Compound, Symmetry, System, expt., Functional, Remark, Result
BaSrTi2S6, P4/mmm, -, -, SevenNet-l3i5 (machine-learned potential), without LO-TO splitting, highest Γ-point phonon frequency 418 1/cm
copper monoxide (CuO), P42/mmc, -0.75% uniaxial strain along [001], unstrained CuO (C2/c): volume 9.85 Å³/atom (diffraction), DFT (PBE), -, volume per atom 11.2 Å^3/atom
TiPd2Zn, P4/mmm, +1% biaxial strain in the (001) plane, -, PET-OMAD-S (machine-learned potential), -, strain energy per atom 1.678 meV atom⁻¹; average in-plane stress (σxx + σyy)/2 (tensile > 0) 1.909 GPa
In3GaN4, P3m1, +2.4% biaxial strain in the (10-10) plane, -, DFT (PBE), -, strain energy per atom 12.21 meV atom⁻¹; average in-plane stress (σxx + σyy)/2 (tensile > 0) 5.377 GPa